## K₄Fe₂O₅(100) surface (space group P2₁/c), top layer K, then O
r2SCAN+U results
on-site magnetic moment μ of the outermost Fe atoms: 3.60 Bohr magnetons

## Ca2IrO4 (space group Cmmm)
DFT (r2SCAN) results
V/N: 14 Å³ per atom
experiment: Ca2IrO4 (P-62m): volume 11.70 Å³/atom (diffraction)

## Sr₀.₇₆₂Ba₀.₂₃₈TiO₃ (space group Pm3̄m), substitutionally disordered alloy
DFT (r2SCAN) results
ΔE_mix: 1.5 meV atom⁻¹
interaction parameter Ω: 0.040 eV per shared site
crystallographic density Dx: 5.32 g cm⁻³
departure of the cell volume from Vegard's law (positive if larger): 0.7 %

## Y₁.₂₅Zr₃.₇₅Ge₃ (space group P6₃/mcm), substitutionally disordered alloy
DFT (r2SCAN) results
V/N: 21 Å³ per atom